{"compound": "hexagonal Bi₂AlZr₃Hf₃", "space_group": "P6̄2m, hexagonal", "system": "neutral antisite aluminum on the bismuth sublattice, periodic cell with 27 atoms", "method": "DFT-r2SCAN", "N(E) within ~0.4 eV of EF [states/eV per atom]": 0.539}
{"compound": "AlPt4Mg2Si3", "space_group": "P-4m2, no. 115", "method": "DFT (LDA)", "N(E) within ~0.4 eV of EF [states/eV per atom]": 0.409}
{"compound": "Cu3Pt3Ti2", "space_group": "R32, no. 155", "system": "Zn atom occupying a Pt lattice site (ZnPt), substituted fraction x = 1/12", "method": "vdW-DF2", "N(E) within ~0.4 eV of EF [states/eV per atom]": 0.366}
{"compound": "Ni4CaO8", "space_group": "R-3m, no. 166", "method": "optB86b-vdW", "N(E) within ~0.4 eV of EF [states/eV per atom]": 0.622, "spin polarization around the Fermi energy [%]": 35.69, "largest local magnetic moment (spin contribution) [μ_B]": 1.145}
{"compound": "Cu4O3", "space_group": "I4_1/amd, no. 141", "method": "r²SCAN+SOC", "N(E) within ~0.4 eV of EF [states/eV per atom]": 0.190, "largest local magnetic moment (spin contribution) [μ_B]": 0.585, "magnitude of the largest atomic orbital magnetic moment [μ_B]": 0.023, "experimental value": "ordered moment 0.46 μB (single crystal, for Cu, single-crystal neutron diffraction)"}
{"compound": "CoZrMg", "space_group": "Cmcm, no. 63", "method": "DFT-PBEsol", "N(E) within ~0.4 eV of EF [states/eV per atom]": 0.750}
{"compound": "YLa2Mg", "space_group": "P4mm, no. 99", "system": "neutral La on the Mg site (LaMg), 32-site supercell", "method": "r²SCAN+SOC", "N(E) within ~0.4 eV of EF [states/eV per atom]": 1.273}
{"compound": "TaWSe4", "space_group": "P-6m2", "system": "Sb substituting for W, 1 in 4", "method": "r²SCAN+rVV10", "N(E) within ~0.4 eV of EF [states/eV per atom]": 0.440}
{"compound": "Sn2LaBa3O9", "space_group": "P-3m1, no. 164", "system": "neutral La on the Ba site (LaBa) (site 2 of 2), 30-site supercell", "method": "DFT-r2SCAN", "N(E) within ~0.4 eV of EF [states/eV per atom]": 0.595}
{"compound": "Zn3NbTi2", "space_group": "P4/mmm, no. 123", "method": "r²SCAN+D3(BJ)", "N(E) within ~0.4 eV of EF [states/eV per atom]": 0.794}
{"compound": "ZnCu5O8", "space_group": "I-4m2, no. 119", "method": "DFT-r2SCAN", "N(E) within ~0.4 eV of EF [states/eV per atom]": 0.368, "spin polarization around the Fermi energy [%]": 50.86, "largest local magnetic moment (spin contribution) [μ_B]": 0.874}
{"compound": "MnScAsO", "space_group": "P4/nmm, no. 129", "method": "DFT-HSE06", "N(E) within ~0.4 eV of EF [states/eV per atom]": 0.265, "spin polarization around the Fermi energy [%]": 23.97, "largest local magnetic moment (spin contribution) [μ_B]": 3.625}
{"compound": "SnRh2Y", "space_group": "I4/mmm, no. 139", "system": "In atom occupying a Sn lattice site (InSn), substituted fraction x = 1/8", "method": "AM05", "N(E) within ~0.4 eV of EF [states/eV per atom]": 0.453}
{"compound": "SnTaS3Se", "space_group": "P3m1, no. 156", "system": "Pb atom occupying a Sn lattice site (PbSn), substituted fraction x = 1/4", "method": "HSE12", "N(E) within ~0.4 eV of EF [states/eV per atom]": 0.247}
{"compound": "Co2RhTa", "space_group": "P4/mmm, no. 123", "method": "DFT-r2SCAN", "N(E) within ~0.4 eV of EF [states/eV per atom]": 0.773}
{"compound": "Hf2Ge", "space_group": "P-62m, no. 189", "system": "neutral vacancy on the Ge sublattice (VGe) (site 2 of 2), 27-site supercell", "method": "DFT-r2SCAN", "N(E) within ~0.4 eV of EF [states/eV per atom]": 0.552}
{"compound": "ZrSc4Mg", "space_group": "P4/mmm, no. 123", "method": "DFT-HSE06", "N(E) within ~0.4 eV of EF [states/eV per atom]": 1.063}
{"compound": "Zr2ScP", "space_group": "Cmcm, no. 63", "method": "DFT-r2SCAN", "N(E) within ~0.4 eV of EF [states/eV per atom]": 0.832}
{"compound": "SnZn4La2Ge3", "space_group": "P-4m2, no. 115", "system": "neutral Sn on the Ge site (SnGe) (4-fold site), 30-site supercell", "method": "r²SCAN+SOC", "N(E) within ~0.4 eV of EF [states/eV per atom]": 0.376}
{"compound": "Co7Ru5", "space_group": "P3m1, no. 156", "system": "Ni atom occupying a Ru lattice site (NiRu) (site 4 of 5), 6.67% Ni doping", "method": "DFT-PBEsol", "N(E) within ~0.4 eV of EF [states/eV per atom]": 1.119, "spin polarization around the Fermi energy [%]": -15.14, "M_tot per cell [μ_B]": 27.25, "largest local magnetic moment (spin contribution) [μ_B]": 1.665}
{"compound": "Mo3TiC2N2", "space_group": "P3m1, no. 156", "method": "DFT-HSE06", "N(E) within ~0.4 eV of EF [states/eV per atom]": 0.248, "spin polarization around the Fermi energy [%]": -9.29, "largest local magnetic moment (spin contribution) [μ_B]": 0.521}
{"compound": "MnCrNb2", "space_group": "P4/mmm, no. 123", "system": "neutral Cr on the Nb site (CrNb), 32-site supercell", "method": "vdW-DF-cx", "N(E) within ~0.4 eV of EF [states/eV per atom]": 0.732}
{"compound": "Nb5Ta3As3P5", "space_group": "P1, no. 1", "method": "DFT-PBEsol", "N(E) within ~0.4 eV of EF [states/eV per atom]": 0.226}
{"compound": "Al6RhNi2Co2Ru", "space_group": "Pmm2, no. 25", "method": "SCAN", "N(E) within ~0.4 eV of EF [states/eV per atom]": 0.296, "spin polarization around the Fermi energy [%]": 13.76, "largest local magnetic moment (spin contribution) [μ_B]": 0.999}